Computed values

When tetragonal W2Fe6SiGe3 (space group I4mm) (biaxially strained by +1.2% in the (001) plane) is calculated with r2SCAN meta-GGA, the strain normal to the (001) plane is -1.032 %.

When Hf3SSe2Te3 (space group P3m1) (-0.8% biaxial strain in the (0001) plane) is calculated with HSE06 hybrid DFT, the calculated band gap is 0.00 eV.

We ran r2SCAN+rVV10 on Na2MnF6 (space group P-31m) (spins alternating (11-20) planes) and found that its largest spin moment on one atom is 2.571 μB and its energy relative to the ferromagnetic start is -0.16 meV per Mn atom.

When orthorhombic V4CuNi3 (space group Fmm2) (biaxially strained by +0.75% in the (001) plane) is calculated with r2SCAN meta-GGA, the volume is 11.9 Å³ per atom.

We ran HSEsol on tetragonal BaPd2Sb2 (space group I4/mmm) and found that its calculated band gap is 0.00 eV.

We ran HSE06 hybrid DFT on orthorhombic SiO2 (space group Ama2) (P = 16 GPa) and found that its calculated band gap is 8.35 eV. In experiments on SiO2 (quartz, P3121) at ambient pressure, the band gap is 9.0 eV (approximate).

We ran PBEsol+DMFT on Ba2MoWO6 (space group Fm-3m) and found that its largest lasting moment of a d shell in the paramagnet is 1.674 μB, its largest instantaneous moment of a d shell is 2.253 μB and its mass enhancement of the quasiparticles is 3.496.

When tetragonal Hf2VIn (space group P4/mmm) (biaxially strained by +0.5% in the (001) plane) is calculated with GGA-PBEsol, the density of states within about 0.2 eV of the Fermi level is 1.080 states/eV per atom, the mean Fermi velocity is 2.750 10⁵ m/s, the energy relative to the unstrained cell is 0.294 meV/atom and the mean in-plane stress, positive in tension is 0.555 GPa.

When rhombohedral LaCuF6 (space group R-3m) (at the lattice parameters of AcCuF6) is calculated with GGA-PBEsol, the largest spin moment on one atom is 1.058 μB.

When C10H5FN2 (space group P-1) is calculated with rVV10, the lowest optical phonon at the zone centre (negative if imaginary) is 46.78 cm⁻¹.

We ran r2SCAN meta-GGA on Fe4As3PSe4 (space group P1) (P1 order with 40% unlike pairs) and found that its energy relative to the P1 order with 50% unlike pairs is -0.753 meV/atom.

We ran PET-OMat-S (machine-learned potential) on tetragonal RhNi6Cu (space group P4/mmm) and found that its bulk modulus is 194 GPa.

We ran r2SCAN+D3(BJ)-ATM on rhombohedral LiNbO3 (space group R3m) and found that its calculated smallest direct gap is 4.221 eV. In the lab, LiNbO3 (R3c) shows a smallest direct gap of 4.3 eV (single crystal, 298 K, direct transition).

When Tl2YBiS4 (space group P2/m) is calculated with AM05, the shear modulus (Hill average) is 26.24 GPa, the Young's modulus (Hill average) is 66.21 GPa, the Poisson's ratio (Hill average) is 0.262, the longitudinal speed of sound in a polycrystal is 3.518 km/s and the transverse speed of sound in a polycrystal is 1.999 km/s.

We ran rVV10 on monoclinic C14H24N2NiO15P4 (space group C2/c) (P = 0.5 GPa) and found that its volume is 9.2 Å³ per atom. In the lab, C14H24N2NiO15P4 (C2/c) at ambient pressure shows a volume of 9.56 Å³/atom (293 K, diffraction).

When Ca4BiSe2Cl (space group I4/mmm) is calculated with MACE-MPA-0 (machine-learned potential), the elastic constant C44 is 19.61 GPa, the Poisson's ratio (Hill average) is 0.236, the longitudinal speed of sound in a polycrystal is 4.224 km/s, the transverse speed of sound in a polycrystal is 2.484 km/s and the elastic Debye temperature is 268.0 K.

We ran DFT-LDA on orthorhombic In2AlP3 (space group Cmcm) (remark: doubtful: it includes the strain energy of another functional's geometry) and found that its formation energy is -0.12 eV per atom.

We ran HSE06 hybrid DFT on rhombohedral W4Mo3 (space group R-3m) (biaxially strained by -1.2% in the (0001) plane) and found that its volume is 15.4 Å³ per atom.

We ran HSE06+D3(BJ) on triclinic C10H8Cl2CuI2N2 (space group P-1) (+1% [100] uniaxial strain) and found that its largest spin moment on one atom is 0.671 μB.

We ran vdW-DF3-opt2 on orthorhombic GaB4P4Sb (space group Imm2) and found that its volume is 14.5 Å³ per atom.

When monoclinic Na4Y2ScInS8 (space group C2/m) (at the lattice parameters of Na4Y2ScInSe8) is calculated with r2SCAN meta-GGA, the calculated smallest direct gap is 1.505 eV.

We ran GGA-PBEsol on orthorhombic PbSi5 (space group Fmm2) (P = 0.5 GPa) and found that its volume is 23.8 Å³ per atom.

When Ni7Zn3 (space group C2/m) (no spin) is calculated with HSE06 hybrid DFT (remark: doubtful: it includes the strain energy of another functional's geometry), the energy relative to the ferromagnetic start is 157.8 meV per Ni atom.

We ran r2SCAN+D3(BJ)-ATM on monoclinic C13H10N4O5 (space group C2) ((010) in-plane biaxial strain of +3%, no out-of-plane cell relaxation) and found that its mean electron effective mass is 4.00 electron masses.